DFT results

- AgPdSc2 (space group P4/mmm, tetragonal): DFT (r2SCAN) phonon-limited in-plane resistivity ρab at 300 K 16.98 micro-ohm cm, ρph(300 K) along c 17.67 micro-ohm cm, EPC constant λ 0.451, mean free path le of conduction electrons at 300 K 5.006 nm
- ZnTi (space group P4/nmm): DFT-PBEsol phonon-limited in-plane resistivity ρab at 300 K 26.20 micro-ohm cm, ρph(300 K) along c 48.39 micro-ohm cm, EPC constant λ 0.588, mean free path le of conduction electrons at 300 K 5.018 nm
- W3Ta2Ti (space group P4/mmm, tetragonal): DFT (r2SCAN) phonon-limited in-plane resistivity ρab at 300 K 12.95 micro-ohm cm, ρph(300 K) along c 16.39 micro-ohm cm, EPC constant λ 0.723, mean free path le of conduction electrons at 300 K 4.890 nm
- PtNb2Ti (space group P4_2/mmc, tetragonal): DFT (r2SCAN) phonon-limited in-plane resistivity ρab at 300 K 52.65 micro-ohm cm, ρph(300 K) along c 30.10 micro-ohm cm, EPC constant λ 0.478, mean free path le of conduction electrons at 300 K 4.204 nm
- LaGe2Al2 (space group I4/mmm, tetragonal): DFT-PBEsol phonon-limited in-plane resistivity ρab at 300 K 39.34 micro-ohm cm, ρph(300 K) along c 15.36 micro-ohm cm, EPC constant λ 0.669, mean free path le of conduction electrons at 300 K 5.296 nm
- VHfCN (space group P-6m2, hexagonal): DFT-PBEsol (remark: doubtful) phonon-limited in-plane resistivity ρab at 300 K 37.62 micro-ohm cm, ρph(300 K) along c 39.03 micro-ohm cm, EPC constant λ 0.152, mean free path le of conduction electrons at 300 K 13.46 nm
- Al3ZnBa (space group I-4m2, tetragonal): DFT (r2SCAN) phonon-limited in-plane resistivity ρab at 300 K 21.24 micro-ohm cm, ρph(300 K) along c 34.23 micro-ohm cm, EPC constant λ 0.442, mean free path le of conduction electrons at 300 K 7.843 nm
- Ni2LaP2 (space group I4/mmm, tetragonal), +2% biaxial strain in the (001) plane, other dimensions held: DFT (r2SCAN) phonon-limited in-plane resistivity ρab at 300 K 65.37 micro-ohm cm, ρph(300 K) along c 37.63 micro-ohm cm, EPC constant λ 0.831, mean free path le of conduction electrons at 300 K 4.035 nm; vs measured: unstrained Ni2LaP2 (I4/mmm): resistivity 152 μΩ cm (polycrystal, 300 K, four-probe ac)
- Zr4Zn3In (space group P4/mmm), on the lattice of Zr4Au3In: DFT-PBEsol phonon-limited in-plane resistivity ρab at 300 K 25.40 micro-ohm cm, ρph(300 K) along c 60.39 micro-ohm cm, EPC constant λ 0.567, mean free path le of conduction electrons at 300 K 4.286 nm
- ZrTa3N4 (space group P-6m2, hexagonal), on the lattice of Ta3NbN4: DFT-PBEsol phonon-limited in-plane resistivity ρab at 300 K 15.80 micro-ohm cm, ρph(300 K) along c 104.6 micro-ohm cm, EPC constant λ 0.239, mean free path le of conduction electrons at 300 K 15.47 nm
- AlHf2TaB8 (space group P6/mmm, hexagonal), on the lattice of TaNb2AlB8: DFT (r2SCAN) phonon-limited in-plane resistivity ρab at 300 K 10.62 micro-ohm cm, ρph(300 K) along c 15.62 micro-ohm cm, EPC constant λ 0.322, mean free path le of conduction electrons at 300 K 14.86 nm
- Cu6LiGe (space group P-6m2, hexagonal): DFT (r2SCAN) phonon-limited in-plane resistivity ρab at 300 K 11.25 micro-ohm cm, ρph(300 K) along c 6.710 micro-ohm cm, EPC constant λ 0.316, mean free path le of conduction electrons at 300 K 13.85 nm
- Co2LaB2 (space group I4/mmm, tetragonal), at 12 GPa: DFT (r2SCAN) phonon-limited in-plane resistivity ρab at 300 K 22.11 micro-ohm cm, ρph(300 K) along c 12.99 micro-ohm cm, EPC constant λ 0.316, mean free path le of conduction electrons at 300 K 8.301 nm; vs measured: Co2LaB2 (I4/mmm) at ambient pressure: resistivity 70 μΩ cm (polycrystal, 300 K, DC four-probe)
- Al2LaB2 (space group P-3m1, trigonal): DFT-PBEsol phonon-limited in-plane resistivity ρab at 300 K 20.07 micro-ohm cm, ρph(300 K) along c 19.53 micro-ohm cm, EPC constant λ 0.374, mean free path le of conduction electrons at 300 K 7.588 nm
- Al3InN2As2 (space group P3m1, trigonal): DFT-PBEsol (remark: doubtful) phonon-limited in-plane resistivity ρab at 300 K 50.78 micro-ohm cm, ρph(300 K) along c 70.80 micro-ohm cm, EPC constant λ 0.163, mean free path le of conduction electrons at 300 K 21.87 nm
- rock salt zirconium(III) nitride (space group Fm-3m, cubic), +3% biaxial strain in the (111) plane, other dimensions held: DFT-PBEsol phonon-limited in-plane resistivity ρab at 300 K 15.18 micro-ohm cm, ρph(300 K) along c 14.84 micro-ohm cm, EPC constant λ 0.791, mean free path le of conduction electrons at 300 K 4.816 nm; vs measured: unstrained ZrN (Fm-3m): electron–phonon coupling constant 0.67; unstrained ZrN (cubic (A1), Fm-3m): resistivity 13.6 μΩ cm; unstrained ZrN (rock-salt, Fm-3m): resistivity 13.6 μΩ cm (bulk, approximate)
- V2Ta2CN3 (space group P3m1, trigonal): DFT (r2SCAN) phonon-limited in-plane resistivity ρab at 300 K 22.66 micro-ohm cm, ρph(300 K) along c 270.1 micro-ohm cm, EPC constant λ 0.332, mean free path le of conduction electrons at 300 K 5.413 nm
- BaScZn2Ge2 (space group P-3m1): DFT (r2SCAN) phonon-limited in-plane resistivity ρab at 300 K 65.64 micro-ohm cm, ρph(300 K) along c 195.8 micro-ohm cm, EPC constant λ 0.727, mean free path le of conduction electrons at 300 K 2.743 nm
- ZnPtHf4 (space group P4/mmm, tetragonal): DFT (r2SCAN) phonon-limited in-plane resistivity ρab at 300 K 37.54 micro-ohm cm, ρph(300 K) along c 52.37 micro-ohm cm, EPC constant λ 0.493, mean free path le of conduction electrons at 300 K 4.052 nm
- IrNbTi2 (space group P4_2/mmc, tetragonal): DFT (r2SCAN) phonon-limited in-plane resistivity ρab at 300 K 70.89 micro-ohm cm, ρph(300 K) along c 91.18 micro-ohm cm, EPC constant λ 0.947, mean free path le of conduction electrons at 300 K 1.706 nm
- Au2MgCaSi (space group I-4m2, tetragonal): DFT (r2SCAN) phonon-limited in-plane resistivity ρab at 300 K 28.52 micro-ohm cm, ρph(300 K) along c 31.72 micro-ohm cm, EPC constant λ 0.698, mean free path le of conduction electrons at 300 K 4.478 nm
- SnZnTi2 (space group P4/mmm, tetragonal): DFT (r2SCAN) phonon-limited in-plane resistivity ρab at 300 K 33.13 micro-ohm cm, ρph(300 K) along c 53.98 micro-ohm cm, EPC constant λ 0.445, mean free path le of conduction electrons at 300 K 3.438 nm
- InPtRhZr (space group I-4m2, tetragonal): DFT-PBEsol (remark: doubtful) phonon-limited in-plane resistivity ρab at 300 K 46.06 micro-ohm cm, ρph(300 K) along c 17.36 micro-ohm cm, EPC constant λ 0.100, mean free path le of conduction electrons at 300 K 18.56 nm
- NbTa5C6 (space group P-3m1): DFT (r2SCAN) phonon-limited in-plane resistivity ρab at 300 K 22.67 micro-ohm cm, ρph(300 K) along c 24.04 micro-ohm cm, EPC constant λ 0.983, mean free path le of conduction electrons at 300 K 3.414 nm
- Al5NiHf (space group P4/mmm, tetragonal): DFT (r2SCAN) phonon-limited in-plane resistivity ρab at 300 K 13.44 micro-ohm cm, ρph(300 K) along c 29.47 micro-ohm cm, EPC constant λ 0.327, mean free path le of conduction electrons at 300 K 10.26 nm
- Mo3Ti (space group P4/mmm, tetragonal): DFT-PBEsol phonon-limited in-plane resistivity ρab at 300 K 6.931 micro-ohm cm, ρph(300 K) along c 6.673 micro-ohm cm, EPC constant λ 0.372, mean free path le of conduction electrons at 300 K 10.14 nm
- AlAu2 (space group P-62m, hexagonal): DFT-PBEsol (remark: doubtful) phonon-limited in-plane resistivity ρab at 300 K 16.58 micro-ohm cm, ρph(300 K) along c 31.53 micro-ohm cm, EPC constant λ 0.739, mean free path le of conduction electrons at 300 K 7.522 nm; vs measured: AlAu2 (phase not stated): resistivity 13.1 μΩ cm
- CaYPd4Zn2 (space group P-6m2): DFT (r2SCAN) phonon-limited in-plane resistivity ρab at 300 K 10.02 micro-ohm cm, ρph(300 K) along c 20.97 micro-ohm cm, EPC constant λ 0.242, mean free path le of conduction electrons at 300 K 11.98 nm
- Al2NbNi (space group P4/mmm, tetragonal): DFT (r2SCAN) phonon-limited in-plane resistivity ρab at 300 K 15.65 micro-ohm cm, ρph(300 K) along c 15.97 micro-ohm cm, EPC constant λ 0.284, mean free path le of conduction electrons at 300 K 7.778 nm
- NiRu2 (space group I4/mmm, tetragonal): DFT (r2SCAN) phonon-limited in-plane resistivity ρab at 300 K 10.68 micro-ohm cm, ρph(300 K) along c 17.91 micro-ohm cm, mean free path le of conduction electrons at 300 K 4.702 nm
- PtRh2YB (space group P4/mmm, tetragonal): DFT-PBEsol (remark: doubtful) phonon-limited in-plane resistivity ρab at 300 K 11.31 micro-ohm cm, ρph(300 K) along c 26.45 micro-ohm cm, EPC constant λ 0.045, mean free path le of conduction electrons at 300 K 118.3 nm
- Cu3TiS4 (space group I-42m, tetragonal): DFT-PBEsol (remark: doubtful) phonon-limited in-plane resistivity ρab at 300 K 513.8 micro-ohm cm, ρph(300 K) along c 534.9 micro-ohm cm, EPC constant λ 2.906, mean free path le of conduction electrons at 300 K 0.749 nm